Computed values

According to r²SCAN, MgGeO$_3$ in C2/m has a density of 4.442 g/cc, an average nearest-neighbor distance of 1.798 Å, a lattice constant a of 12.63 Å, a cell parameter along the b axis of 3.028 Å, a lattice constant c of 5.790 Å and a conventional unit-cell parameter β of 101.9 deg. In the lab, MgGeO3 (ilmenite, R-3) shows a density of 4.97 g/cm³.

According to r²SCAN, Y$_2$AuCu in Amm2 has a D(E) averaged from about 0.2 eV below to about 0.2 eV above E$_F$ of 0.761 states/eV per atom, an average electron speed at the Fermi level of 3.438 10⁵ m/s, a direction-averaged Drude plasma frequency of 3.746 eV and a ρ$_{0λ}$ averaged over transport directions of 15.30 10⁻¹⁶ Ω m².

According to r²SCAN-L, Ta4Al in I4/m has a D(E) averaged from about 0.2 eV below to about 0.2 eV above E$_F$ of 0.738 states/eV per atom.

According to PET-OMat-S (machine-learned potential), Sr$_2$SnBi$_2$ in Cmc2$_1$ has a ΔE$_f$ of -0.6 eV/atom.

At the GGA-PBEsol level, MgSiO$_3$ in R32 shows a ΔE$_f$ of -2.7 eV/atom. Measurements on MgSiO3 (enstatite, Pbca) find a formation enthalpy of -1550 kJ/mol (298 K).

At the rVV10 level, BiAlSb2S6 in R3m (remark: without LO-TO splitting) shows a maximum zone-center phonon frequency (no LO-TO splitting) of 336 1/cm.

According to r²SCAN, Ba$_2$CaSiO$_5$ in P$\bar{4}$2m has a volume of 17 Å^3/atom.

According to WC, ZnTe in P6$_4$22 (+2.4% equibiaxial strain in (11$\bar{2}$0)) (remark: without LO-TO splitting) has a maximum zone-center phonon frequency (no LO-TO splitting) of 202 1/cm. Measurements on unstrained ZnTe (F-43m) find a highest zone-centre phonon of 176.8 cm⁻¹ (inelastic neutron scattering at room temperature).

According to HISS, zinc-blende BN (uniaxially strained by +2.4% along [001]) has a volume of 6 Å^3/atom. When unstrained BN (F-43m) is measured, the volume is 5.91 Å³/atom (diffraction).

At the GGA-PBEsol level, Ti$_2$Co in I4/mcm (constrained to the Zr$_2$Co lattice) (remark: without LO-TO splitting) shows a maximum zone-center phonon frequency (no LO-TO splitting) of 216 1/cm.

At the r²SCAN+D4 level, Zn$_3$Hg$_3$SeTe$_5$ in Pmm2 shows an average electron effective mass of 0.04 m₀.

According to r²SCAN, GaAl$_5$N$_6$ in P3m1 (uniaxially strained by -2% along [0001]) has a volume of 10 Å^3/atom.

According to HISS, KYIn$_2$I$_5$Cl in P1 has a theoretical E$_g$^dir of 3.796 eV.

According to HSE, Zr$_3$NbPd$_2$ in P4/mmm has a theoretical E$_{gap}$ of 0.0 eV.

According to HSE, LiSr2AgO4 in P4/mmm has a ΔE$_f$ of -1.8 eV/atom.

According to HSE, MnRuAuAl in F$\bar{4}$3m has a net magnetization of 1.3 μ_B/atom.

According to mBEEF, PtAg$_3$ in Pm$\bar{3}$m (+2% equibiaxial strain in (111)) has a volume of 17 Å^3/atom.

According to GGA-PBEsol, Co$_4$Ni$_2$Pt$_3$ in C2/m has a D(E) averaged from about 0.4 eV below to about 0.4 eV above E$_F$ of 1.050 states/eV per atom, a spin polarisation in the vicinity of the Fermi level of -59.93 %, an arithmetic mean of the Voigt and Reuss shear moduli of 117.6 GPa, a VRH Young's modulus of 304.6 GPa, a highest Γ-point phonon frequency of the simulation cell of 291.7 1/cm and a maximum atom-resolved spin moment of 1.853 μ_B.

According to PET-MAD-S 1.6 (machine-learned potential), SrCuSn in P6$_3$/mmc has a B$_0$ of 44 GPa.

At the GGA-PBEsol level, Ti$_2$NAs in P6$_3$/mmc shows a ΔE$_f$ of -1.4 eV/atom.

According to HSE, TiGaSi in Cmcm (uniaxially strained by +0.8% along [010]) has a min. optical phonon freq. at Γ (imag. as negative) of 104.6 1/cm.

According to r²SCAN, Cs2KBr3 in P-3m1 (remark: without LO-TO splitting) has a maximum zone-center phonon frequency (no LO-TO splitting) of 126 1/cm.

At the HSEsol level, ZrZn$_7$ in Fm$\bar{3}$m shows a min. optical phonon freq. at Γ (imag. as negative) of 28.85 1/cm.

According to rVV10, CeOHI in R-3m has a B$_0$ of 44 GPa.